Computed values

Q: What does DFT-HSE06 give for B2H5Cl (#11)?
A: The computed bandgap energy is 6.3 eV.

Task: estimate the r2SCAN+rVV10 result for UTe2I2 (#12).
Answer: crystal density 6.41 g/cm³, formation energy with respect to competing phases 7 meV/atom and atomisation energy per atom 3.66 eV per atom

Task: estimate the DFT-r2SCAN result for MnBe3N3 (#63).
Answer: largest atom-resolved magnetic moment 3.20 Bohr magnetons and magnetization 0.00 T

Q: What does PBEsol+DMFT at 600 K, paramagnetic give for MnTcBr6 (P312) (double counting: following, kelvin: 600)?
A: The E_g (DMFT, paramagnetic) is 1.5 eV, the max. long-lived local moment m_z (DMFT, PM phase) is 4.8 Bohr magnetons and the highest DMFT-calculated instantaneous local moment along the quantization axis is 4.83 Bohr magnetons.

Task: estimate the DD-RSH-CAM with spin-orbit coupling result for orthorhombic germanium(II) sulfide.
Answer: computed bandgap energy 1.8 eV
When it is measured, the band gap is 1.65 eV (orthorhombic, direct).

Q: What does PET-OMat give for ZnNi3Fe2O8 (Cm) (temperature: 800)?
A: The CTE anisotropy Δα (max − min over a, b and c) between 300 K and 800 K, from MD using a universal MLIP is 1.4 ppm/°C.

Task: estimate the r2SCAN+rVV10 with independent particles and HSE06's gap, where absorption reaches 1 per μm result for dimagnesium cobalt pentahydride (#107) (gap: HSE06, wavelength: 589, thickness: 500) (remark: by direct transitions alone, 1.63 eV above the indirect gap).
Answer: photon energy at α = 1 × 10⁴ cm⁻¹ 2.65 eV

Task: estimate the DFT-r2SCAN result for Sc2CF2 (P-3m1).
Answer: computed bandgap energy 1.3 eV

Q: What does DFT-r2SCAN give for MnPaSi2 (#11)?
A: The formation energy with respect to competing phases is 32 meV/atom.

Q: What does G0W0 with the Wannier-Mott model (from r2SCAN) give for Rb2Sn2O3 (I213) (remark: with the binding by the Wannier-Mott model)?
A: The computed G0W0+BSE optical gap is 2.68 eV.

Task: estimate the DFT-r2SCAN result for Cs2Li2Ge (P-3m1).
Answer: mean atomic volume 44 A^3/atom

Q: What does DFT-r2SCAN give for Rb4V2O7 (C2/m)?
A: The magnetic moment per atom is 0.0 μB/atom.

Task: estimate the DFT-r2SCAN result for AlThSi (#187).
Answer: shear modulus G 52 GPa and modulus of elasticity in tension 133 GPa

Q: What does DFT-HSE06 give for HfAc2CaO6 (#146)?
A: The magnetic moment per atom is 0.0 μB/atom.

Task: estimate the r2SCAN+rVV10 result for InAuCs2Cl6 (#225).
Answer: mean atomic volume 28 A^3/atom

Q: What does DFT-r2SCAN give for Cr2KF6 (#225)?
A: The largest atom-resolved magnetic moment is 2.86 Bohr magnetons, the magnetization is 0.65 T, the abs((N_↑ − N_↓)/(N_↑ + N_↓)) at E_F is 100 % and the energy change from FM to the most stable non-FM ordering is 12 meV per magnetic atom.

Task: estimate the DFT-r2SCAN result for AuPtV6 (#200).
Answer: crystal density 10.24 g/cm³, atomisation energy per atom 4.94 eV per atom and density of states at the Fermi level 0.85 per eV per atom

Q: What does r2SCAN+rVV10 give for MoVCoO6 (#102)?
A: The computed bandgap energy is 0.0 eV.

Task: estimate the G0W0 from r2SCAN result for NaInS2 (R-3m).
Answer: smallest direct quasiparticle gap from G0W0 on top of r2SCAN 3.54 eV and energy of the minimum direct gap above E_g in r²SCAN-based G₀W₀ 0.24 eV

Task: estimate the DFT-r2SCAN result for AuFe3B2 (#191).
Answer: computed bandgap energy 0.0 eV

Q: What does DFT-PBE give for CuIr5Hf2 (#123)?
A: The crystal density is 18.58 g/cm³, the formation energy with respect to competing phases is 12 meV/atom, the atomisation energy per atom is 7.31 eV per atom and the density of states at the Fermi level is 0.59 per eV per atom.

Q: What does DFT-r2SCAN give for CuZnGa4S8 (P1)?
A: The mean atomic volume is 21 A^3/atom.

Task: estimate the r2SCAN+rVV10 result for manganic fluoride (#15).
Answer: E_f -2.9 eV per atom
Experiment gives it a formation enthalpy of -261 kcal/mol (298.15 K).

Task: estimate the DFT-r2SCAN result for PtZr (#62).
Answer: magnetic moment per atom 0.0 μB/atom

Q: What does DFT-PBEsol give for hafnium(IV) silicate (#141)?
A: The magnetic moment per atom is 0.0 μB/atom.

Q: What does r2SCAN+rVV10 give for RbRhTe3 (P63/mmc)?
A: The computed bandgap energy is 0.0 eV.

Q: What does r2SCAN+D4 give for copper dichloride (#14)?
A: The magnetic moment per atom is 0.0 μB/atom.

Task: estimate the DFT-r2SCAN result for RbCuMnSe2 (I-4m2).
Answer: largest atom-resolved magnetic moment 4.10 Bohr magnetons, magnetization 0.00 T and energy change from FM to the most stable non-FM ordering -123 meV per magnetic atom

Task: estimate the DFT-HSE06 result for barium zinc oxysulfide (#63).
Answer: computed bandgap energy 3.4 eV
Experimentally, BaZnOS (Cmcm) has a band gap of 3.9 eV (powder, diffuse reflectance).

Q: What does DFT-r2SCAN give for SnRhLu (#62)?
A: The E_f is -0.9 eV per atom.

Task: estimate the DFT-HSE06 result for NaSnP (P63mc).
Answer: computed min. direct gap 1.73 eV

Task: estimate the r2SCAN+rVV10 result for La2Sr3I12 (#175).
Answer: crystal density 3.04 g/cm³, formation energy with respect to competing phases 109 meV/atom and atomisation energy per atom 3.62 eV per atom